Computed values

ordered PbS0.5Se0.5 (P3m1), (11-20) surface, 4.2 Å slab / PBEsol / calculated minimum direct band gap 1.562 eV [expt.: bulk PbS0.5Se0.5 (alloy, Fm-3m): band gap 0.33 eV (300 K)]
wurtzite lithium chloride, (11-20) surface, 7.9 Å slab / PBE / calculated minimum direct band gap 5.866 eV [expt.: bulk LiCl (NaCl structure, Fm-3m): band gap 9.5 eV (approximate value)]
SrGaSiH (P3m1) / HSE06@PBE / calculated minimum direct band gap 1.756 eV
cubic boron arsenide / LAK / calculated minimum direct band gap 3.638 eV [expt.: smallest direct gap 4.12 eV (zinc blende, 300 K, spectroscopic ellipsometry)]
B1 cesium fluoride, (1 1 0) surface, 17.1 Å slab / PBE+D3 (remark: doubtful) / calculated minimum direct band gap 4.840 eV
RbLaCl4 (R-3m), (11-20) surface, 10.2 Å slab / PBE+D3(BJ) / calculated minimum direct band gap 3.847 eV
α-PbF2 (Pnma), (001) surface, 11.7 Å film / HSE06@PBE / calculated minimum direct band gap 5.878 eV [expt.: bulk PbF2 (cubic, Fm-3m): band gap 5.0 eV]
3C-silicon carbide (F-43m), (1 1 0) surface, H-capped slab of thickness 9.3 Å / PBE0@PBE / calculated minimum direct band gap 3.614 eV [expt.: bulk SiC (cubic, F-43m): smallest direct gap 6.0 eV (300 K)]
ZnSnSb2 (I-42d), (110) surface, 6.7 Å film / HSE03 (remark: doubtful: the gap is so narrow that the bands may be crossed or inverted) / calculated minimum direct band gap 0.614 eV [expt.: bulk ZnSnSb2 (chalcopyrite, I-42d): band gap 0.4 eV]
WTe2 (R3m), sheet, 4 layers / PBE0@PBE / calculated minimum direct band gap 1.994 eV
La2ScInO6 (P2_1/c) / B3LYP / calculated minimum direct band gap 6.458 eV
ordered Hf0.5Zr0.5O2 (I-4m2), (1 0 0) surface, 6.0 Å slab / HSE06@PBE / calculated minimum direct band gap 5.809 eV